Computed values

Li5AlN2Te [P4/mmm] was studied in rSCAN, where its mean electron mass equals 0.27 m_e. rutile HfO2 was studied in GW (G0W0@LDA), where its calculated smallest direct gap equals 5.857 eV. Experiment gives HfO2 (monoclinic, P21/c) a smallest direct gap of 5.61 eV (powder, 300 K, diffuse reflectance). trigonal NiCuIn [P3m1, No. 156] was studied in MACE-MPA-0 (machine-learned potential) (remark: without LO-TO splitting), where its top optical phonon equals 191 cm-1. Within MACE-MPA-0 (machine-learned potential), monoclinic RuPt2NiSi4 [Pm, No. 6] is found to have a bulk modulus of 180 GPa.